Calculated properties

At the GGA-PBE level, As₂Ni₂Sr in P4/nmm (lattice parameters set to SrPt₂As₂ values) shows a density of states within about 0.2 eV of the Fermi energy of 0.734 states/eV per atom. According to GGA-PBE, Fe4CoNi in Amm2 has a density of states within about 0.2 eV of the Fermi energy of 0.922 states/eV per atom, an electron spin polarization in an energy window around E_F of -63.92 % and a maximum atom-resolved spin moment of 2.745 Bohr magnetons. According to GGA-PBE, wurtzite ZnSe in P63mc has a calculated bandgap of 1.39 eV. Experiment gives it a band gap of 2.8 eV (wurtzite, 0 K, direct). At the optB88-vdW level, Br₂Ni₂OS in Pmm2 shows an E_f of -0.73 eV atom⁻¹. According to GGA-PBEsol, O₄SiZr in P4̄m2 has an E_f of -2.67 eV atom⁻¹. Experimentally, O4SiZr (I41/amd) has a formation enthalpy of -2024 kJ/mol (298 K, NIST-JANAF thermochemical tables). According to SevenNet-l3i5 (machine-learned potential), KTaO₃ (potassium tantalum oxide) in Pm3̄m ((001) biaxial strain, ε = +2%) has a lowest zone-centre optic mode frequency (negative when imaginary) of -210.9 1/cm. According to PET-OMat-S+D3(BJ) (machine-learned potential), W2MoSi6 in C222 (at 2.5 GPa) has an average volume per atom of 13.0 Å3/atom. At the GGA-PBE level, CsRb₄ in C2/m (remark: doubtful) shows an electronic density of states at the Fermi level N(E_F) of 0.875 states/eV per atom. According to optB88-vdW, TaSi in P63/mmc has a density of states within about 0.2 eV of the Fermi energy of 0.856 states/eV per atom. At the GFN1-xTB (tight binding) level, rock-salt gallium monoarsenide in Fm3̄m shows a modulus of rigidity (Hill average) of 20.75 GPa, an aggregate Young's modulus Y (VRH) of 56.51 GPa, an E − E_ZB of 213.9 meV/atom, a Poisson's ratio (Hill) of 0.362, a longitudinal acoustic velocity (polycrystalline average) of 3.956 km/s and a transverse sound velocity v_t of the polycrystalline aggregate of 1.842 km/s. Experiment gives GaAs (F-43m) a shear modulus of 46.6 GPa, a Young's modulus of 119 GPa (single crystal), a Poisson's ratio of 0.25, a longitudinal speed of sound of 5.09 km/s (298 K) and a transverse speed of sound of 3.35 km/s (single crystal, 300 K, piezoelectrically active shear mode). According to GGA-PBEsol, C₆Hf₂Ta₃W in C2 (+2% uniaxial strain parallel to [100]) has a density of states within about 0.4 eV of the Fermi energy of 0.306 states/eV per atom. According to GGA-PBE, SrRuO3 in I4/mcm (+2% uniaxial strain along [001]) has a length of lattice vector a of 5.529 Å, a length of lattice vector c of 8.194 Å, a theoretical density of 6.275 g/cm³, a mean nearest-neighbour distance of 2.121 Å, a shortest O–neighbor distance in the first coordination shell of 1.993 Å and a longest O–neighbour distance in the first coordination sphere of 2.048 Å. In the lab, unstrained SrRuO3 (orthorhombic, Pnma) shows a density of 6.484 g/cm³. At the GGA-PBE level, CaPd₅ in P6/mmm shows a density of states within about 0.2 eV of the Fermi energy of 0.837 states/eV per atom. According to GGA-PBEsol, a 2D form of Bi₂SeTe₂ has a CBM effective mass of 0.09 m₀. At the MACE-MPA-0 (machine-learned potential) level, MoN₆Nb₅ in P6̄m2 (+1.6% biaxial (0001) strain at constant perpendicular cell length) shows a ΔE vs. the undeformed cell of 15.27 meV/atom and a direction-averaged in-plane stress σ_ip (positive for tension) of 13.64 GPa. According to SevenNet-0 (machine-learned potential), Ag₃Cd₂Eu in Cmmm has an average volume per atom of 23.4 Å3/atom.